r2SCAN+D3(BJ)-ATM run on Rh1 S4 Sb1, freestanding sheet finished: ionization potential (IP) = 5.93 eV
PBE run on alpha-SnSe, freestanding sheet, 2-layer stack finished: ionization potential (IP) = 4.55 eV [lab value: SnSe (orthorhombic (GeS-type, Pnma)): ionisation energy = 4.92 eV ((100) face, XPS secondary cut-off)]
LDA run on Au1 Br1, freestanding sheet finished: ionization potential (IP) = 5.18 eV
PBE+D3(BJ) run on (101)-oriented Bi2 O2 S1 surface in No. 139, 7.3 Å slab finished: ionization potential (IP) = 4.86 eV
HSE06@PBE run on Sb2 Se3 in No. 62, freestanding sheet, 1 ML finished: ionization potential (IP) = 5.46 eV [lab value: Sb2 Se3 (orthorhombic, Pbnm setting, Pnma): ionisation energy = 5.13 eV ((100) face, XPS valence band edge and secondary electron cut-off)]
HSE06@PBE run on (11-20)-oriented La1 O3 Y1 surface in No. 156, 7.6 Å slab finished: ionization potential (IP) = 5.34 eV
RPBE+D3 run on (0001)-oriented hexagonal Li3Sb surface in No. 194, 16.7 Å slab finished: ionization potential (IP) = 2.96 eV [lab value: Li3Sb (α, Na3As type, P63/mmc): ionisation energy = 3.9 eV (photoemissive threshold)]
rVV10 run on Pt1 S2 in No. 164, freestanding sheet, 2-layer stack finished: ionization potential (IP) = 5.67 eV
PBEsol run on (11-20)-oriented Al1 Ga1 In1 P3 surface in No. 156, 8.0 Å slab finished: ionization potential (IP) = 5.44 eV
PBE run on (110)-oriented F6 Ge1 K1 Na1 surface in No. 216, 8.8 Å slab finished: ionization potential (IP) = 8.35 eV
PBE run on (0001)-oriented alpha-quartz SiO2 surface, 9.1 Å slab finished: ionization potential (IP) = 8.36 eV [lab value: SiO2 (amorphous): ionisation energy = 9.4 eV]
HSE06 run on clausthalite (PbSe), (001) slab, 9.4 Å slab finished: ionization potential (IP) = 4.85 eV
HSE06@PBE run on CdP2 in Pna21, (010) surface, 8.2 Å film finished: ionization potential (IP) = 5.26 eV
LDA run on (100)-oriented F4 Ga1 Rb1 surface in No. 119, 3.7 Å slab finished: ionization potential (IP) = 7.99 eV
PBEsol run on (10-10)-oriented wurtzite CuCl surface in No. 186, 10.0 Å slab finished: ionization potential (IP) = 5.47 eV
HSE06 run on (010)-oriented ordered Al0.75In0.25N surface in No. 8, 4.8 Å slab finished: ionization potential (IP) = 5.89 eV
AM05 run on (110)-oriented ZB GaAs surface, 4.0 Å slab finished: ionization potential (IP) = 5.09 eV [lab value: ionisation energy = 5.4 eV (single crystal, (110) face, cleaved surface, photoelectric yield spectra)]
PBE run on (001)-oriented rocksalt AlN surface, 12.2 Å slab finished: ionization potential (IP) = 4.79 eV [lab value: AlN (P63mc): ionisation energy = 9.5 eV (air-exposed epitaxial film, unchanged after sputter and anneal, synchrotron ARUPS)]
r2SCAN run on (100)-oriented PbFCl-type SmOCl surface, 3.9 Å slab finished: ionization potential (IP) = 6.52 eV
PBEsol run on Cl1 K1, (110) surface slab, approx. thickness 9 Å, Rb instead of the outermost K finished: ionization potential (IP) = 5.64 eV
PBEsol run on (010)-oriented N4 Si2 Sn1 surface in No. 11, 4.6 Å slab finished: ionization potential (IP) = 5.78 eV
HSE06 run on ordered SnSe0.5S1.5, neutral sulfur vacancy (VS) in a sheet, simulation box of 36 atoms (remark: doubtful) finished: ionization potential (IP) = 6.18 eV
PBEsol run on (100)-oriented wurtzite-derived ZnSiN2 surface, 13.1 Å slab finished: ionization potential (IP) = 5.61 eV
r2SCAN run on molybdomenite (PbSeO3), freestanding sheet, 1 ML finished: ionization potential (IP) = 6.22 eV